Within WC, zinc-blende InSb (F-43m) (remark: without LO-TO splitting) is found to have a top optical phonon of 179 cm-1. Measurements on it find a highest zone-centre phonon of 180 cm⁻¹ (zinc blende, Raman spectroscopy). Within rev-vdW-DF2, trigonal Nb2SnS6 (P-3m1) (in the unit cell of SnPt2S6) (remark: without LO-TO splitting) is found to have a top optical phonon of 355 cm-1.